Li2NbVS4 (space group P-6m2, no. 187); r²SCAN; largest spin magnetic moment in an atom-centered sphere 1.29 μB
Np(OH)2Cl (space group P21/m, no. 11); r2SCAN+U; largest spin magnetic moment in an atom-centered sphere 3.50 μB
NH4Cu(HSeO3)2Cl (space group Pnma, no. 62); r2SCAN+U; largest spin magnetic moment in an atom-centered sphere 0.72 μB; average spin splitting within 1 eV below the valence band maximum 0.007 eV; avg. spin splitting (CBM to CBM + 1 eV) 0.001 eV; altermagnetic stabilisation energy, min E_other − min EAM 0.0 meV per magnetic atom
MgMnGaO4 (space group P4122); r2SCAN+U; largest spin magnetic moment in an atom-centered sphere 3.37 μB; altermagnetic stabilisation energy, min E_other − min EAM -2.3 meV per magnetic atom
LiAgRuCl6 (space group P-31c, no. 163); r²SCAN; largest spin magnetic moment in an atom-centered sphere 1.27 μB
Li2MnHf2Se6 (space group C2/m); r²SCAN; largest spin magnetic moment in an atom-centered sphere 4.40 μB
NbCo5Al4 (space group P4/mmm, no. 123); r²SCAN; largest spin magnetic moment in an atom-centered sphere 1.20 μB
MnPd5Cu6 (space group Immm, no. 71); r²SCAN; largest spin magnetic moment in an atom-centered sphere 4.12 μB
PuReB2 (space group Pnma, no. 62); r²SCAN; largest spin magnetic moment in an atom-centered sphere 4.22 μB; altermagnetic stabilisation energy, min E_other − min EAM -81 meV per magnetic atom
Ti5AuGa2 (space group I4/mcm, no. 140); r²SCAN; largest spin magnetic moment in an atom-centered sphere 0.77 μB; average spin splitting within 1 eV below the valence band maximum 0.037 eV; avg. spin splitting (CBM to CBM + 1 eV) 0.045 eV; maximum current spin polarization 30 %; altermagnetic stabilisation energy, min E_other − min EAM 6.8 meV per magnetic atom
Mn3Sn2 (space group R-3m, no. 166); r²SCAN; largest spin magnetic moment in an atom-centered sphere 3.68 μB; altermagnetic stabilisation energy, min E_other − min EAM -58 meV per magnetic atom; vs experiment: Mn3Sn2 (Pnma): ordered moment 2.3 μB (powder, for Mn, neutron diffraction at low temperature)
CoPt5 (space group Amm2, no. 38); r²SCAN; largest spin magnetic moment in an atom-centered sphere 2.31 μB
Cu2MgO3 (space group Pmmn, no. 59); r²SCAN; largest spin magnetic moment in an atom-centered sphere 0.56 μB; altermagnetic stabilisation energy, min E_other − min EAM -116 meV per magnetic atom; vs experiment: ordered moment 0.32 μB (for Cu)
Ba5Bi3O (space group I4/mcm); r2SCAN+rVV10; largest spin magnetic moment in an atom-centered sphere 0.22 μB; altermagnetic stabilisation energy, min E_other − min EAM -12 meV per magnetic atom
ZnFeRhO4 (space group Imma, no. 74); r2SCAN+U; largest spin magnetic moment in an atom-centered sphere 4.00 μB; altermagnetic stabilisation energy, min E_other − min EAM -22 meV per magnetic atom
Mn2Si2O7 (space group C2/m, no. 12); r2SCAN+U; largest spin magnetic moment in an atom-centered sphere 3.31 μB